Computed values

HfZrSnSe₆ (space group #149), -1.5% (0001) biaxial strain | HSE06+D3(BJ) | computed band gap: 0.44 eV
MoAl (space group Cmmm) | DFT-PBEsol | computed band gap: 0.00 eV
Mo4VRu (space group P4/mmm) | optPBE-vdW | computed band gap: 0.00 eV
AcCuF6 (space group C2/m), at 10 GPa | DFT-r2SCAN | computed band gap: 1.97 eV
Hf₂CO (space group #123) | r²SCAN+rVV10 | computed band gap: 0.00 eV
VIr (space group #141), at the lattice parameters of TaIr | PBEsol+DMFT | computed band gap: 0.00 eV
BaCuCrAs₂ (space group #119) | r²SCAN+rVV10 | computed band gap: 0.00 eV
Sc₆Pd₃Li₂Ag (space group #71) | DFT-PBEsol | computed band gap: 0.00 eV
MoNi₂Al (space group #123), at the lattice parameters of MoRu₂Al | DFT-PBEsol | computed band gap: 0.00 eV
ZrSe₃ (space group #11), uniaxial ε_[010] = +2%, ε_⊥ = 0 | r²SCAN+D3(BJ) | computed band gap: 0.80 eV; vs observed: unstrained ZrSe3 (ZrSe3 type, P21/m): optical gap 1.2 eV (optical absorption)
Ba₃SrNb₂O₉ (space group #164), +2.4% (0001) biaxial strain | DFT-HSE06 | computed band gap: 4.21 eV
BaMgLi₂V₂O₈ (space group #147) | r²SCAN+D3(BJ)-ATM | computed band gap: 4.28 eV
Bi₃Sb₂Te (space group #164) | PBEsol+SOC | computed band gap: 0.00 eV
Sc₂Ag₃ (space group #139) | MS2 | computed band gap: 0.00 eV
HfTiMoPd (space group #216), at the lattice parameters of HfTiMoCu | DFT-PBEsol | computed band gap: 0.00 eV
Na2S3 (space group Fdd2) | DFT-HSE06 | computed band gap: 2.95 eV
Sr₂AgO₂I (space group #166), at the lattice parameters of Sr₂AgO₂Br | WC | computed band gap: 2.77 eV
Ba2Sc2O5 (space group C2/m), on the lattice of Ba2In2O5 | DD-RSH-CAM | computed band gap: 6.67 eV
HfSe2 (space group Pnma) | DFT-HSE06 | computed band gap: 0.84 eV; vs observed: HfSe2 (1T octahedral layered, P-3m1): band gap 1.13 eV
LaYBi₂O₄Se₂ (space group #38) | HISS | computed band gap: 2.39 eV
InAl2As3 (space group Imm2), at 4 GPa | DFT-PBEsol | computed band gap: 1.19 eV
Pd₃Se₂ (space group #155) | HSEsol | computed band gap: 0.00 eV
Si₅C₃ (space group #38), pressurized to 4 GPa | GFN1-xTB (tight binding) | computed band gap: 0.00 eV
Cu₂CrS₄ (space group #121) | HISS | computed band gap: 1.47 eV